Benchmark for RbAu4In2 (I4/mcm)

Lattice constant a. Measurements give 8.835 Å (293 K, diffraction). Calculations give 8.987 Å with r²SCAN and 8.834 Å with GGA-PBEsol.

Volume. Experiment gives 23.06 Å³/atom (293 K, diffraction). Calculations give 24.68 Å³/atom with PET-OMat-S (machine-learned potential), 23.68 Å³/atom with r²SCAN, 23.13 Å³/atom with r2SCAN+rVV10, 23.99 Å³/atom with PET-MAD-S 1.6 (machine-learned potential), 23.03 Å³/atom with GGA-PBEsol and 24.55 Å³/atom with GGA-PBE.

Lattice constant c. Measurements give 8.274 Å (293 K, diffraction). Calculations give 8.266 Å with r²SCAN and 8.263 Å with GGA-PBEsol.